compound & symmetry & system & functional & result & measured \\
\hline
ordered Cd$_{0.5}$Zn$_{0.5}$O & P$\bar{4}$m2, tetragonal & neutral fluorine in an interstitial position (F$_{i}$), 32-atom simulation cell & DFT-LDA & greatest distance moved by any host atom 1.518 angstrom & - \\
Ta$_{2}$O$_{5}$ & Pmmn, orthorhombic & - & PET-OMAD-S (machine-learned potential) & atomic volume 14 Å3/atom & Ta2O5 (Pmmm): volume 12.73 Å³/atom (diffraction) \\
CsO$_{2}$ & I4/mmm, tetragonal & sulfur at the oxygen position (SO), biaxial ε$_{∥}$ = -2% on (001), doping level 1/16 & DFT-LDA & mean density of states in a window of roughly ±0.4 eV centred on E$_{F}$ 1.109 states/eV per atom & - \\
ε-Au$_{3}$In(100) & - & 4.7 Å thin film & GGA-PBEsol & mean nearest-neighbour (NN) spacing 2.903 angstrom; vertical distance between the film's topmost and bottommost nuclei 2.547 angstrom; separation of the closest pair of atoms 2.864 angstrom & - \\